Simulation summary

Task: estimate the PBE result for N substituting for O (site 2 of 4) in Y2TaNbO8 (space group C2) (12.5% N).
Answer: a 7.061 Å, b lattice parameter 11.09 Å, lattice parameter c 5.080 Å, mean dopant–nearest-neighbour distance 1.986 Å and lattice volume change on a per-atom basis 1.259 %

Task: estimate the PBEsol result for tetragonal Ta$_{8}$Co$_{3}$Ni (space group P422) (remark: doubtful: it includes the strain energy of another functional's geometry).
Answer: formation enthalpy -0.27 eV per atom

Task: estimate the PBEsol result for a (110)-oriented surface of zinc-blende gallium arsenide (space group F$\bar{4}$3m) (d$_{slab}$ = 8.1 Å).
Answer: CBM depth below vacuum 3.86 eV
In the lab, the (110) surface of GaAs (F-43m) shows an electron affinity of 4.07 eV (single crystal, (110) face, photoelectric threshold minus gap).

Task: estimate the PBEsol result for LiHS (space group Ama2).
Answer: a 6.106 Å, b lattice parameter 5.516 Å and lattice parameter c 5.419 Å
Experimentally, LiHS (Ama2) has a = 6.157, b = 5.618, c = 5.515 Å (diffraction, on the paper's own axes).

Task: estimate the PBEsol result for a (010)-oriented surface of orthorhombic Ta$_{2}$W$_{2}$Mo (space group Fmm2) (d$_{slab}$ = 4.6 Å).
Answer: electron work function 4.71 eV

Q: What does PBEsol give for cubic ordered InSb$_{0.75}$As$_{0.25}$ (space group P$\bar{4}$3m)?
A: The mass per unit volume is 5.652 g/cm3, the mean nearest-neighbor separation is 2.731 Å, the a is 6.417 Å, the mean bond length at the Sb site for 4-fold coordination is 2.812 Å and the mean bond length at the As site for 4-fold coordination is 2.683 Å.

Q: What does PBE give for a (010)-oriented surface of monoclinic ordered Ge$_{0.5}$Si$_{0.5}$O$_{2}$ (space group Cc) (d$_{slab}$ = 4.4 Å)?
A: The theoretical minimum direct band gap is 4.241 eV.

Q: What does PBEsol give for $\mathrm{Cl_{S}}$ (site 1 of 2) in rhombohedral InGaS$_{3}$ (space group R32) (substitution level 1/18)?
A: The a is 6.386 Å, the lattice parameter c is 17.24 Å and the lattice volume change on a per-atom basis is 1.942 %.

Task: estimate the PBE result for $\mathrm{Fe_{Co}}$ in cubic Laves phase TaCo$_{2}$ (substitution level 1/16) (remark: doubtful).
Answer: total spin moment per cell 6.884 μ_B

Task: estimate the HSE06@PBE result for a (110)-oriented surface of cubic zinc sulfide (d$_{slab}$ = 13.3 Å).
Answer: CBM depth below vacuum 3.30 eV
In the lab, the (110) surface of ZnS (F-43m) shows an electron affinity of 3.8 eV ((110) face, photoemission ionisation energy minus band gap).

Q: What does PET-OMat-S (machine-learned potential) give for CoCu (space group P-6m2)?
A: The atomic volume is 11.3 A^3/atom.

Q: What does r2SCAN+rVV10 give for monoclinic ordered Ta$_{0.25}$Nb$_{0.75}$P (space group C2) (remark: doubtful: it includes the strain energy of another functional's geometry)?
A: The enthalpy of mixing ΔH$_{mix}$ from the I41md end members NbP and TaP is -1.665 meV atom⁻¹.

Task: estimate the PBE result for a (110)-oriented surface of tetragonal Fe$_{2}$CoMn (space group P4/mmm) (d$_{slab}$ = 5.9 Å).
Answer: electron work function 4.71 eV

Q: What does MACE-MPA-0 (machine-learned potential) give for a (11$\bar{2}$0)-oriented surface of rhombohedral AgCuAl$_{2}$ (space group R3m) (d$_{slab}$ = 4.3 Å)?
A: The surface energy σ is 0.96 J m-2.

Q: What does MACE-MPA-0 (machine-learned potential) give for the (100) surface of TiTa2Nb2N5 (space group C2/m) (10.4 Å film)?
A: The surface energy σ is 1.35 J m-2.

Q: What does PBE+D3 give for a neutral Ba vacancy in BaSnO3 (space group Cmmm) (under -1.2% of biaxial strain in the (110) plane, 30-atom cell)?
A: The total spin moment per cell is 1.972 μ_B and the maximum spin magnetic moment on a single atom is 0.159 μ_B.